Hf$_2$N in P4$_2$/mnm, no. 136
functional: r2SCAN
mass per unit volume: 13.37 g/cc
decomposition energy ΔE$_d$ (compound minus competing phases): 13 meV per atom
cohesive energy per atom: 7.19 eV per atom
Fermi-level density of states: 0.40 per eV per atom

ZnAg$_2$Mg in Fm$\bar{3}$m, no. 225
functional: r2SCAN+rVV10
formation energy from the elements: -0.13 eV per atom

RuCa$_4$O$_6$ in R$\bar{3}$c, no. 167
functional: r2SCAN
mass per unit volume: 4.25 g/cc
decomposition energy ΔE$_d$ (compound minus competing phases): 15 meV per atom
cohesive energy per atom: 5.56 eV per atom

epsilon-Ti$_2$N
functional: PBEsol
weighted surface energy of the Wulff shape: 2.646 J/m2
percentage area of the main crystallographic form in the equilibrium habit: 36 %
flatness of the equilibrium crystal habit: 1
elongation of the Wulff polyhedron: 1.07
ECS sphericity: 0.95
formation energy at a particle size of 5 nm: -1.212 eV per atom

TiVAl2 in P4/mmm
functional: r2SCAN
mass per unit volume: 4.12 g/cc
decomposition energy ΔE$_d$ (compound minus competing phases): 28 meV per atom
cohesive energy per atom: 4.51 eV per atom
Fermi-level density of states: 0.49 per eV per atom

VZn$_2$BiO$_6$ in P$\bar{1}$, no. 2
functional: HSEsol
theoretical direct band gap: 4.17 eV
theoretical E$_g$^SOC: 4.07 eV
mass per unit volume: 6.35 g/cc
decomposition energy ΔE$_d$ (compound minus competing phases): 7 meV per atom
measured: band gap = 2.4 eV (powder, diffuse reflectance)

CuCdAlTe3 in C2221, carriers: holes
functional: HSE06 with spin-orbit coupling where it matters, at 300 K
hole density-of-states effective mass (HSE06): 0.70 m₀

Mo$_3$I$_8$ in P2$_1$/c, no. 14
functional: r2SCAN+rVV10
mass per unit volume: 5.57 g/cc
decomposition energy ΔE$_d$ (compound minus competing phases): 13 meV per atom
cohesive energy per atom: 3.07 eV per atom

TiZr$_4$HfSi$_4$ in P4/m, no. 83
functional: r2SCAN
mass per unit volume: 6.44 g/cc
decomposition energy ΔE$_d$ (compound minus competing phases): 15 meV per atom
cohesive energy per atom: 6.15 eV per atom
Fermi-level density of states: 0.57 per eV per atom

Al$_3$Hf$_3$C$_5$ in P6$_3$/mmc, no. 194
functional: PBEsol
mass per unit volume: 8.70 g/cc
decomposition energy ΔE$_d$ (compound minus competing phases): -3 meV per atom
Fermi-level density of states: 0.08 per eV per atom

TlCdAc$_2$ in Fm$\bar{3}$m, no. 225
functional: r2SCAN
V/N: 34.5 Å³/atom

Lu6WO12 in R-3
functional: r2SCAN+rVV10
mass per unit volume: 9.86 g/cc
decomposition energy ΔE$_d$ (compound minus competing phases): -11 meV per atom
cohesive energy per atom: 7.35 eV per atom